1. FePt4Pd4 in I4/mmm: DFT-PBEsol calculated density 16.10 g/cm³, average nearest-neighbour interatomic distance 2.698 Å, lattice parameter along the a axis 8.230 Å, lattice parameter c 3.843 Å, mean Pd-site bond distance (CN = 12) 2.730 Å
2. AlGaS₂Se in Cmc2₁, #36, biaxial ε∥ = +0.8%, (010) plane: mTASK (remark: doubtful) CBM effective mass 0.46 m₀
3. La₂WO₆ in Pmn2₁, #31, biaxial ε∥ = -1.5%, (001) plane: DFT-PBEsol (remark: without LO-TO splitting) highest phonon wavenumber at q = 0 (without LO–TO splitting) 883 cm-1
4. TiMoCo₆ in P6̄m2, #187: MACE-MPA-0 (machine-learned potential) mean atomic volume 11.6 Å^3/atom
5. Ca2Al2O5 in Immm, on the lattice of Sr2Al2O5: GW (G₀W₀@PBEsol) computed band gap 4.24 eV
6. Pt₅Au in P6̄2m, #189, cell parameters taken from Pt₅Cu: DFT-PBEsol mean density of states in a window of roughly ±0.2 eV centred on EF 1.605 states/eV per atom, G_VRH 69.43 GPa, Young's modulus E in the Hill approximation 195.3 GPa, single-crystal elastic constant C11 464.9 GPa, single-crystal elastic constant C12 318.2 GPa, single-crystal elastic constant C13 266.3 GPa
7. TiCoPtAl in F4̄3m, #216: OFR2 mean density of states in a window of roughly ±0.2 eV centred on EF 0.298 states/eV per atom, avg. Fermi velocity vF 2.691 10⁵ m/s, spin polarisation in the vicinity of the Fermi level 51.39 %, maximum local spin moment 1.520 μ_B
8. ReRu₃ in P6₃/mmc, #194: DFT-HSE06 computed band gap 0.00 eV
9. Ca2Zr3O8 in C2/m: DFT-r2SCAN CBM effective mass 1.10 m₀
10. Li₂BaGeO₄ in I4̄2m, #121: MACE-MPA-0 (machine-learned potential) formation enthalpy -2.31 eV/atom
11. C₉H₅N in P1̄, #2: PBEsol+D3 hole eff. mass (directional harmonic avg.) 3.216 m₀
12. Li₃NiO₂ in P4₂/mnm, #136: N12-SX maximum local spin moment 0.892 μ_B
13. paraelectric LiTaO₃: mBEEF (remark: doubtful) hole eff. mass (directional harmonic avg.) 0.811 m₀
14. C₂F₆S in P2₁/m, #11: optB88-vdW (remark: doubtful: it includes the strain energy of another functional's geometry) formation enthalpy -0.94 eV/atom
15. LaCuSb₂O₇Cl in P4/mmm, #123, pressure: 3 GPa: DFT-r2SCAN lattice parameter along the a axis 3.841 Å, lattice parameter c 11.74 Å, calculated density 5.691 g/cm³, average nearest-neighbour interatomic distance 2.046 Å, min. La–1NN distance 2.595 Å, maximum first-shell bond length around lanthanum 2.716 Å
16. V₂B₂C in Cmcm, #63: DFT-PBE lattice parameter along the a axis 3.144 Å, cell length b 17.68 Å, lattice parameter c 2.950 Å
17. HfTiMo2Si4 in Pmm2: DFT-r2SCAN mean atomic volume 15.4 Å^3/atom
18. B₂SbAs in Cm, #8, +1% axial strain in the [100] direction: DFT-HSE06 mean atomic volume 15.8 Å^3/atom
19. InSc4N5 in I4/m: LAK hole eff. mass (directional harmonic avg.) 0.473 m₀
20. LaPtGa₅ in P4/mmm, #123: DFT-r2SCAN calculated density 8.193 g/cm³, average nearest-neighbour interatomic distance 2.741 Å, lattice parameter along the a axis 4.438 Å, lattice parameter c 7.024 Å, mean Pt-site bond distance (CN = 8) 2.600 Å
21. Ta₇Ir in Pm3̄, #200: DFT-r2SCAN ν (Hill average) 0.313, polycrystalline longitudinal sound velocity 4.592 km s⁻¹, polycrystalline shear wave velocity 2.395 km s⁻¹, Debye temperature derived from elastic moduli 306.2 K
22. FrKAgAuTe₂ in P3m1, #156: DFT-r2SCAN mean atomic volume 35.0 Å^3/atom
23. Ca₂RhAlO₆ in C2/m, #12: HSEsol maximum local spin moment 1.149 μ_B
24. SrMg₂Ir₄Si₄ in I4̄2m, #121, -1% axial strain in the [100] direction: mTASK computed band gap 0.00 eV
25. Sr₂CaGa₂As₄ in C2/m, #12: vdW-DF mean density of states in a window of roughly ±0.2 eV centred on EF 0.063 states/eV per atom
26. Ga2BN2Sb in P3m1: r2SCAN+rVV10 mean density of states in a window of roughly ±0.4 eV centred on EF 0.102 states/eV per atom
27. ordered Mg₀.₅Cd₀.₂₅Hg₀.₂₅Se in I4̄2m, #121: DFT-r2SCAN min. optical phonon freq. at Γ (imag. as negative) 37.22 cm-1
28. Ni₆Al₅Sn in Cmmm, #65: DFT-PBEsol mean density of states in a window of roughly ±0.4 eV centred on EF 0.402 states/eV per atom, G_VRH 64.96 GPa, Young's modulus E in the Hill approximation 172.6 GPa, ν (Hill average) 0.329, polycrystalline longitudinal sound velocity 6.116 km s⁻¹, polycrystalline shear wave velocity 3.089 km s⁻¹
29. PtB in I4/mmm, #139, under +1.8% shear between [110] and [001]: r2SCAN-L mean density of states in a window of roughly ±0.2 eV centred on EF 0.102 states/eV per atom
30. Ta₃Co₅ in Cmmm, #65: DFT-r2SCAN mean atomic volume 12.9 Å^3/atom
31. GdPdSn in P6̄2m, #189: HISS mean atomic volume 22.0 Å^3/atom [experiment: GdPdSn (Pnma): volume 22.08 Å³/atom (diffraction)]
32. Rb2K2HgP2 in R-3m: M06-2X computed band gap 2.86 eV